Calculated properties

Q: What does DFT (PBEsol) give for K2HgTe2 (I4/mmm) (remark: without LO-TO splitting)?
A: The top optical phonon is 208 cm-1.

Task: estimate the OFR2 result for NaLuTe2 (R-3m).
Answer: volume 29.4 Å³/atom

Q: What does AM05 give for GaPSSe3 (P1)?
A: The hole mass (harmonic mean over directions) is 0.716 m_e, the shear modulus (Hill average) is 14.19 GPa, the Young's modulus (Hill average) is 34.87 GPa, the Poisson's ratio (Hill average) is 0.228 and the longitudinal speed of sound in a polycrystal is 3.157 km/s.

Task: estimate the hybrid DFT (HSE06) result for BaLaTeS (C2/m).
Answer: calculated band gap 0.00 eV

Q: What does hybrid DFT (HSE06) give for tetragonal rutile tin(IV) oxide (biaxially strained by +0.75% in the (100) plane)?
A: The volume is 12.1 Å³/atom.
In experiments on unstrained SnO2 (P42/mnm), the volume is 11.92 Å³/atom (diffraction).

Task: estimate the hybrid DFT (HSE06) result for TlScF6 (R-3).
Answer: calculated band gap 6.10 eV

Q: What does hybrid DFT (HSE06) give for WRuN2 (P3m1) (remark: doubtful: it relaxed to a cell whose proportions differ from the given one's by over 8%)?
A: The bulk modulus is 301 GPa.

Q: What does N12 give for Ga2InAsSb2 (Imm2) (remark: without LO-TO splitting)?
A: The top optical phonon is 226 cm-1.

Q: What does DFT (r2SCAN) give for B3AlPSb3 (R3m) (remark: without LO-TO splitting)?
A: The top optical phonon is 600 cm-1.

Task: estimate the MS2 result for InAl4NAs4 (R3m).
Answer: energy of formation -0.40 eV/atom

Task: estimate the DFT (PBEsol) result for TaMn3Ge2C2 (P3m1).
Answer: energy of formation -0.23 eV/atom

Task: estimate the SCAN+rVV10 result for ZrRuZn (P-62m).
Answer: energy of formation -0.44 eV/atom

Task: estimate the vdW-DF3-opt1 result for InCl (indium monochloride) (P63/mmc).
Answer: calculated band gap 2.28 eV

Task: estimate the DFT (r2SCAN) result for Pt3Se2S6 (P1) (remark: doubtful: the cell and its end members may not have kept one structure).
Answer: energy of mixing from Pt3Se8 and Pt3S8 in the R-3 structure 6.729 meV/atom

Q: What does rVV10 give for SnSe (stannous selenide) (P3m1) (remark: doubtful: it relaxed to a cell whose proportions differ from the given one's by over 8%)?
A: The volume is 31.2 Å³/atom.
Experiment gives SnSe (Fm-3m) a volume of 27.27 Å³/atom (diffraction).

Task: estimate the optPBE-vdW result for Ta2CN (P3m1) (-2% biaxial strain in the (0001) plane).
Answer: volume 13.5 Å³/atom

Q: What does DFT (PBEsol) give for SrAlGaS4 (I222)?
A: The hole mass (harmonic mean over directions) is 0.851 m_e, the shear modulus (Hill average) is 24.55 GPa, the Young's modulus (Hill average) is 60.94 GPa, the highest zone-centre vibration of the computed cell is 465.7 cm⁻¹, the energy of mixing from SrAl2S4 and SrGa2S4 in the I422 structure is 0.712 meV/atom and the Poisson's ratio (Hill average) is 0.241.

Task: estimate the HISS result for CGe2Pb5 (I-42m).
Answer: calculated band gap 0.00 eV

Task: estimate the PBEsol+D3(BJ) result for ordered Mg0.25Cd0.75S (P3m1) (uniaxial strain ε = +3% along [0001]).
Answer: energy relative to the unstrained cell 3.771 meV/atom and uniaxial stress, positive in tension 1.800 GPa

Task: estimate the PBEsol+D3(BJ) result for chalcopyrite ZnGeAs2 (I-42d).
Answer: volume 22.1 Å³/atom
Experimentally, it has a volume of 22.40 Å³/atom (diffraction).

Q: What does PBEsol+DMFT give for wolframite nickel tungsten oxide (biaxially strained by +1.5% in the (100) plane) (remark: not the ground state)?
A: The largest lasting moment of a d shell in the paramagnet is 1.858 μB and the largest instantaneous moment of a d shell is 1.901 μB.

Task: estimate the hybrid DFT (HSE06) result for AuSnBi (P3m1) (remark: without LO-TO splitting).
Answer: top optical phonon 133 cm-1

Q: What does PET-MAD-S 1.6 (machine-learned potential) give for TiRh2Al (P4/mmm) (remark: doubtful: it relaxed to a cell whose proportions differ from the given one's by over 8%)?
A: The energy of formation is -1.00 eV/atom.

Q: What does DFT (r2SCAN) give for NbOsBi (F-43m)?
A: The lowest optical phonon at the zone centre (negative if imaginary) is 160.7 cm⁻¹, the mean lattice thermal conductivity at 300 K is 13.47 W/(m K) and the mean lattice thermal conductivity at 300 K with a single isotope of each element is 13.53 W/(m K).

Task: estimate the MACE-MPA-0 (machine-learned potential) result for Hg3Ga3SbAs2Te3 (Cm).
Answer: transverse speed of sound in a polycrystal 1.617 km/s and elastic Debye temperature 171.5 K

Task: estimate the DD-r2SCANH result for KTaO3 (potassium metatantalate) (Pm-3m) (biaxially strained by -1.5% in the (110) plane).
Answer: calculated band gap 4.00 eV
Experiment gives unstrained KTaO3 (Pm-3m) a band gap of 3.6 eV (powder, diffuse reflectance absorption spectroscopy).

Q: What does r2SCAN+rVV10 give for Cs2KAg3C6 (C2/m)?
A: The calculated band gap is 2.59 eV.

Task: estimate the DFT (PBEsol) result for Mo6PtIr (Pm-3).
Answer: bulk modulus 297 GPa

Task: estimate the M11-L result for MgHfN2 (I41/amd) (+3.6% [100] uniaxial strain, lateral dimensions fixed).
Answer: calculated smallest direct gap 1.290 eV

Task: estimate the HSEsol result for SrPtSi3 (Fmm2).
Answer: density of states within about 0.4 eV of the Fermi level 0.247 states/eV per atom

Q: What does DFT (r2SCAN) give for ordered Mo0.25W0.75Ge2 (Immm)?
A: The density of states within about 0.4 eV of the Fermi level is 0.218 states/eV per atom, the highest zone-centre vibration of the computed cell is 269.9 cm⁻¹ and the energy of mixing from WGe2 and MoGe2 in the I4/mmm structure is -1.207 meV/atom.

Task: estimate the DFT-LDA result for CrCl3 (chromic chloride) (R-3c) (in the unit cell of MoCl3).
Answer: largest spin moment on one atom 2.649 μB
In the lab, unstrained CrCl3 (vacancy-ordered CdCl2 type) shows an ordered moment of 3 μB (for Cr).